{"compound": "C3H6N8", "space_group": "P-1, #2", "system": "biaxially strained by -1% in the (001) plane", "method": "rVV10", "theoretical band gap Eg [eV]": 3.8}
{"compound": "Ag1 Gd1 S2", "space_group": "R-3m, #166", "method": "ωB97X", "largest on-site spin moment [μ_B]": 6.841}
{"compound": "F6 In1 V1 Zn1", "space_group": "P312, #149", "system": "non-spin-polarized", "method": "SCAN", "remark": "doubtful: it includes the strain energy of another functional's geometry", "ΔE with respect to the FM-initialized state [meV per V atom]": 1638}
{"compound": "Fe1 Ni6 W1", "space_group": "P4/mmm, #123", "method": "MVS", "theoretical band gap Eg [eV]": 0.0}
{"compound": "S2 Te1 Zr1", "space_group": "Pm, #6", "method": "rev-vdW-DF2", "theoretical band gap Eg [eV]": 0.0}
{"compound": "Co1 La1 Ni1 Sn2", "space_group": "P4/nmm, #129", "method": "r2SCAN", "density [g/cc]": 8.024, "average nearest-neighbor distance [Å]": 2.704, "a [Å]": 4.496, "c lattice constant [Å]": 10.11, "average distance from the Co site to its 4 nearest neighbors [Å]": 2.564}
{"compound": "Nb1 Rh2 Zn1", "space_group": "I4/mmm, #139", "method": "r²SCAN-L", "volume [Å^3/atom]": 15}
{"compound": "SrAg3Al2", "space_group": "P6/mmm", "system": "-1.5% uniaxial strain along [0001]", "method": "MACE-MPA-0 (machine-learned potential)", "volume [Å^3/atom]": 21}
{"compound": "Ru6CoNi3", "space_group": "P4mm", "method": "SevenNet-l3i5 (machine-learned potential)", "remark": "without LO-TO splitting", "highest phonon wavenumber at q = 0 (without LO–TO splitting) [cm-1]": 282}
{"compound": "B1 Ga1 Zr4", "space_group": "P4/mcc, #124", "method": "optPBE-vdW", "theoretical band gap Eg [eV]": 0.0}
{"compound": "C1 Sc1 Se1 Y1", "space_group": "P6_3mc, #186", "method": "HSE06", "remark": "without LO-TO splitting", "highest phonon wavenumber at q = 0 (without LO–TO splitting) [cm-1]": 577}
{"compound": "Lu1 Sb1 Y1", "space_group": "P4/nmm, #129", "method": "PET-MAD-S 1.6 (machine-learned potential)", "remark": "without LO-TO splitting", "highest phonon wavenumber at q = 0 (without LO–TO splitting) [cm-1]": 144}
{"compound": "In4 O9 Y2", "space_group": "Cm, #8", "method": "r2SCAN", "volume [Å^3/atom]": 13}
{"compound": "Rb1 Se2 Ti1", "space_group": "C2/c, #15", "method": "r2SCAN", "volume [Å^3/atom]": 33}
{"compound": "wurtzite ZnPo", "system": "biaxially strained by +3% in the (0001) plane", "method": "r²SCAN+SOC", "volume [Å^3/atom]": 33, "measured": "unstrained ZnPo (F-43m): volume 31.39 Å³/atom (diffraction)"}
{"compound": "Ag1 Sb1 Se1", "space_group": "Pnma, #62", "system": "-1.6% uniaxial strain parallel to [001]", "method": "HSE06", "theoretical smallest direct gap [eV]": 0.680}
{"compound": "ordered Pb2CdO2Br0.5Cl1.5", "space_group": "P1, #1", "method": "r²SCAN+rVV10+SOC", "harmonic mean of the directional hole effective masses [mₑ]": 1.250}
{"compound": "LiNbRuSi", "space_group": "F-43m", "method": "PBEsol", "heat of formation [eV atom⁻¹]": -0.5}
{"compound": "As1 Ga2 In4 P5", "space_group": "P3m1, #156", "system": "+1.5% uniaxial strain parallel to [1-100]", "method": "r²SCANh", "theoretical smallest direct gap [eV]": 0.932}
{"compound": "Cu2HfTe3", "space_group": "C2/m", "system": "-1.2% uniaxial strain along [100]", "method": "HSE06", "a [Å]": 20.13, "b-axis length [Å]": 4.097, "c lattice constant [Å]": 7.308, "density [g/cc]": 7.646, "average nearest-neighbor distance [Å]": 2.623, "smallest first-neighbour distance of tellurium [Å]": 2.592, "measured": "Cu2HfTe3 (C2/m): a = 20.188, b = 4.054, c = 7.216 Å (crystal structure determination, on the paper's own axes)"}
{"compound": "C2H12F6N6Ti", "space_group": "C2/m", "method": "SevenNet-0+D3(BJ) (machine-learned potential)", "compression modulus [GPa]": 22}
{"compound": "Ge2 Mg1 O7 Ti1", "space_group": "C2, #5", "method": "HSE06", "theoretical band gap Eg [eV]": 5.3}
{"compound": "F6 Ge1 Ir1", "space_group": "P-3, #147", "method": "PBEsol", "volume [Å^3/atom]": 13}
{"compound": "Hg3 Mg3 S2 Te4", "space_group": "P3m1, #156", "method": "PET-MAD-S 1.6 (machine-learned potential)", "remark": "without LO-TO splitting", "highest phonon wavenumber at q = 0 (without LO–TO splitting) [cm-1]": 363}
{"compound": "URh2Ge2", "space_group": "I4/mmm", "system": "+1.6% uniaxial strain along [100]", "method": "r2SCAN", "mean density of states in a window of roughly ±0.4 eV centred on EF [states/eV per atom]": 0.784, "DOS spin polarization near EF [%]": 26.33, "largest on-site spin moment [μ_B]": 2.618, "E_strained − E_unstrained [meV/atom]": -11.30, "σ (uniaxial, tension positive) [GPa]": 2.523}
{"compound": "Pd1 Si4 Ti2 Zr1", "space_group": "Pm, #6", "method": "LAK", "mean density of states in a window of roughly ±0.2 eV centred on EF [states/eV per atom]": 0.404}
{"compound": "Hg2 S6 Sn1 Zn3", "space_group": "P1, #1", "method": "PBEsol", "remark": "doubtful", "εs": 15}
{"compound": "Mn8 V1 W3", "space_group": "P3m1, #156", "method": "r2SCAN", "volume [Å^3/atom]": 12}
{"compound": "A15 Cr3Ir", "system": "15 GPa", "method": "LDA", "mean density of states in a window of roughly ±0.2 eV centred on EF [states/eV per atom]": 1.346}
{"compound": "Ge1 Ir1 Te4", "space_group": "P2/m, #10", "method": "OFR2", "mean density of states in a window of roughly ±0.2 eV centred on EF [states/eV per atom]": 0.385}
{"compound": "ordered Sn0.5Ge0.5Ga2Se4", "space_group": "R3m, #160", "system": "at the lattice parameters of SnGeIn4Se8", "method": "AM05", "mean density of states in a window of roughly ±0.4 eV centred on EF [states/eV per atom]": 0.380}
{"compound": "RuCu3Al5", "space_group": "I-4m2", "method": "PBEsol+DMFT", "long-time d-shell moment in the paramagnet (maximum over sites) [μ_B]": 0.260, "largest unscreened (instantaneous) d-shell local moment [μ_B]": 1.525, "quasiparticle mass enhancement 1/Z": 1.147}